BrCaH [P4/nmm, tetragonal] was studied in PBE+D3, where its theoretical band gap equals 3.99 eV.

6H-ZnS [P63mc] (started as P63mc (form 2)) was studied in PBE, where its lowest optical phonon at the zone centre (negative if imaginary) equals 37.08 cm⁻¹, its mean electronic relative permittivity equals 5.902, its long-wavelength refractive index (mean over directions) equals 2.429 and its birefringence (extraordinary less ordinary index) equals 0.008. In the lab, ZnS (phase not stated) shows a refractive index of 2.35 (visible to near-IR). In the lab, ZnS (wurtzite, P63mc) shows a size of the birefringence of 0.02. In the lab, ZnS (zincblende, F-43m) shows an electronic permittivity of 5.14.

BSi2Ti6 [P-62m, hexagonal] ((0001)-plane biaxial strain: +1.6%, cell clamped out of plane) was studied in PBE, where its theoretical band gap equals 0.00 eV.

Within HSE06@PBE, W3MoS7Se [P3m1] (+2% biaxial strain in the (0001) plane, other dimensions held) is found to have a theoretical smallest direct gap of 1.333 eV.

Within SevenNet-l3i5 (machine-learned potential), Ni2In-type CoGeMn ((0001) plane strained biaxially by +0.8%) is found to have a volume of 12.4 Å³/atom.

CdPbS2 [I4/mcm, tetragonal] was studied in PW91 (remark: doubtful: the gap is so narrow that the bands may be crossed or inverted), where its theoretical smallest direct gap equals 0.112 eV.

Within MACE-MPA-0 (machine-learned potential), B6Th [Pm-3m, cubic] ((001)-plane biaxial strain: +1.6%, cell clamped out of plane) is found to have a lowest optical phonon at the zone centre (negative if imaginary) of 68.74 cm⁻¹.

Within HSE06@PBE, GaAlO3 [Pmn21] is found to have a theoretical smallest direct gap of 4.335 eV. In experiments on GaAlO3 (alloy, R-3c), the band gap is 6.45 eV (film, XPS energy-loss onset).

K2PbSnO3 [C2] (+2% biaxial strain in the (001) plane) was studied in PBE+D3(BJ), where its volume equals 21.9 Å³/atom.

Within LAK, wurtzite GaN is found to have a volume of 11.8 Å³/atom. Experiment gives it a volume of 11.52 Å³/atom (diffraction).

F8PdPt [C2, monoclinic] was studied in PBE (remark: doubtful), where its static dielectric constant equals 7.4.

MgO4Zn3 [I-42m, tetragonal] was studied in rigid-ion Morse (force field), where its lowest optical phonon at the zone centre (negative if imaginary) equals 171.1 cm⁻¹.

Within r2SCAN+D3(BJ)-ATM, Ti3ReS5Se3 [P3m1] is found to have a volume of 20.1 Å³/atom.

HfSiO4 [P-3m1] was studied in PBE, where its hole mass (harmonic mean over directions) equals 1.374 m_e.

Within HSEsol, a two-dimensional structure of Cl2Co (uniaxially strained in-plane by +2%, normal to a shortest lattice vector, remaining dimensions unchanged) is found to have a largest spin moment on one atom of 2.674 μB.

In4Te2SeS [P3m1] (+1% uniaxial strain along [11-20]) was studied in HSE06 (remark: doubtful: the step to a band edge, which was taken from another method's bands, may not hold here), where its theoretical smallest direct gap equals 0.493 eV.

AlFS2Sr [P4/mmm, tetragonal] was studied in PET-MAD-S 1.6 (machine-learned potential), where its bulk modulus equals 88 GPa.

purpurite (MnO4P) was studied in PBE+U, where its magnetic moment equals 0.67 μB/atom.

BiSn [I-4m2, tetragonal] ((100) plane strained biaxially by +2.4%) was studied in PET-OMat-S (machine-learned potential), where its volume equals 32.2 Å³/atom.

Within r2SCAN, Ag2FeO6Si2 [Fdd2, orthorhombic] is found to have a magnetic moment of 0.36 μB/atom.

O5Pb2Te [C2/m, monoclinic] was studied in LAK, where its hole mass (harmonic mean over directions) equals 1.520 m_e.

Within SevenNet-l3i5 (machine-learned potential), AuCd2NiPb2 [F222, orthorhombic] is found to have a formation energy of -0.01 eV/atom.

Within PBE, Cr2MgTe4 [Fd-3m, cubic] (P = 5 GPa) is found to have a magnetic moment of 0.86 μB/atom.

Within r2SCAN, Al2As3Ga2P [P-4m2, tetragonal] ((001) plane strained biaxially by +0.5%) is found to have a volume of 22.3 Å³/atom.

Al2Cs2O7V2 [Cm, monoclinic] was studied in PBE+U, where its volume equals 19.9 Å³/atom.

Al4As2PSb [Pm, monoclinic] was studied in PBEsol, where its shortest distance from As to its first shell of neighbours equals 2.445 Å and its longest distance from As to its first shell of neighbours equals 2.491 Å.

Within r2SCAN, B2 MgSc [Pm-3m] (+1.6% uniaxial strain along [110], other dimensions held) is found to have a mean distance to the nearest neighbour of 3.115 Å, a shortest distance from Sc to its first shell of neighbours of 3.115 Å and a longest distance from Sc to its first shell of neighbours of 3.149 Å.

Within PBEsol, AlPSe4 [I222, orthorhombic] is found to have a hole mass (harmonic mean over directions) of 1.281 m_e.

Within LDA, HfSSe [P3m1, trigonal] ((0001) plane strained biaxially by +1.5%) is found to have an energy relative to the unstrained cell of 4.814 meV/atom and a mean in-plane stress, positive in tension of 2.279 GPa.

Within PBEsol, TeZn [P6222, hexagonal] is found to have an elastic Debye temperature of 241.7 K. Experimentally, TeZn (F-43m) has a Debye temperature of 220 K (from elastic constants, from measured elastic constants).

Within MACE-MPA-0 (machine-learned potential), Al2InP3 [P3m1, trigonal] is found to have a volume of 22.5 Å³/atom.

Cd2Ta3 [P4/mbm, tetragonal] was studied in PBEsol, where its volume equals 18.5 Å³/atom.